DFT results

We ran r2SCAN meta-GGA on TiHf3O8 (R-3m) (at p = 15 GPa) and found that its unit-cell edge length a is 3.478 Å, its lattice parameter c is 33.67 Å, its volumetric mass density is 10.05 g/cm3, its mean distance to the closest neighbouring atom is 2.093 Å and its mean bond length between the Ti site and its 8 nearest neighbours is 2.073 Å. When SnNi6Sr2 (C2/m) (-1% axial strain in the [100] direction) is calculated with r2SCAN meta-GGA, the unit-cell edge length a is 9.452 Å, the length of lattice vector b is 5.545 Å, the lattice parameter c is 5.916 Å, the volumetric mass density is 7.139 g/cm3, the mean distance to the closest neighbouring atom is 2.519 Å and the shortest Ni nearest-neighbour distance is 2.356 Å. When C16H6Cl2N4 (P21/c) (at p = 1 GPa) is calculated with r2SCAN+D3(BJ), the unit-cell edge length a is 3.610 Å, the length of lattice vector b is 18.83 Å, the volumetric mass density is 1.839 g/cm3, the mean distance to the closest neighbouring atom is 1.252 Å, the shortest H nearest-neighbour distance is 1.080 Å and the distance from H to its farthest first-shell neighbor is 1.082 Å. We ran r2SCAN meta-GGA on PdLa2As2 (P63/mmc) (under biaxial strain of +2% in the (0001) plane) and found that its unit-cell edge length a is 4.487 Å, its lattice parameter c is 14.90 Å, its volumetric mass density is 6.830 g/cm3, its mean distance to the closest neighbouring atom is 2.916 Å, its shortest La nearest-neighbour distance is 3.132 Å and its distance from La to its farthest first-shell neighbor is 3.250 Å. We ran HSE06+D3 on AuNCO (Cmcm) (at p = 8 GPa) and found that its unit-cell edge length a is 3.010 Å, its length of lattice vector b is 12.47 Å, its lattice parameter c is 5.478 Å, its volumetric mass density is 7.720 g/cm3, its mean distance to the closest neighbouring atom is 1.396 Å and its mean bond length between the Au site and its 2 nearest neighbours is 2.040 Å. We ran HSE06 hybrid DFT on Zn2PbO3 (Immm) and found that its unit-cell edge length a is 3.373 Å, its length of lattice vector b is 4.260 Å, its lattice parameter c is 10.55 Å, its volumetric mass density is 8.455 g/cm3, its mean distance to the closest neighbouring atom is 2.127 Å and its shortest Zn nearest-neighbour distance is 1.986 Å. When Al6Sr4O12Te sodalite is calculated with HSE06 hybrid DFT, the unit-cell edge length a is 9.397 Å, the volumetric mass density is 3.330 g/cm3 and the mean distance to the closest neighbouring atom is 1.947 Å. We ran DFT (PBEsol) on SnNi4SiO8 (F-43m) (FM configuration) and found that its unit-cell edge length a is 8.272 Å, its volumetric mass density is 5.979 g/cm3 and its mean distance to the closest neighbouring atom is 1.870 Å. When ZnPbSTe (R3m) (at p = 0.5 GPa) is calculated with r2SCAN meta-GGA, the unit-cell edge length a is 4.131 Å, the lattice parameter c is 41.03 Å, the volumetric mass density is 7.103 g/cm3, the mean distance to the closest neighbouring atom is 2.790 Å and the mean bond length between the Zn site and its 6 nearest neighbours is 2.852 Å. When AlGaIn2P4 (R3m) is calculated with r2SCAN meta-GGA, the unit-cell edge length a is 4.014 Å, the lattice parameter c is 39.52 Å, the volumetric mass density is 4.066 g/cm3, the mean distance to the closest neighbouring atom is 2.425 Å, the shortest Al nearest-neighbour distance is 2.354 Å and the distance from Al to its farthest first-shell neighbor is 2.427 Å. When Zn3SeTe2 (C222) (under biaxial strain of -1.5% in the (001) plane) is calculated with HSE06 hybrid DFT, the unit-cell edge length a is 4.202 Å, the length of lattice vector b is 7.084 Å, the lattice parameter c is 9.618 Å, the volumetric mass density is 6.151 g/cm3, the mean distance to the closest neighbouring atom is 2.595 Å and the shortest Zn nearest-neighbour distance is 2.537 Å. We ran r2SCAN+D3(BJ) on C4N5S3 (P-1) (under biaxial strain of +1% in the (100) plane) and found that its unit-cell edge length a is 4.117 Å, its length of lattice vector b is 8.487 Å, its lattice parameter c is 10.01 Å, its volumetric mass density is 2.169 g/cm3, its mean distance to the closest neighbouring atom is 1.427 Å and its shortest S nearest-neighbour distance is 1.619 Å. When C4N5S3 (P-1) is measured, a = 4.446, b = 8.407, c = 9.671 Å (single crystal, 293 K, single-crystal X-ray diffraction, on the paper's own axes).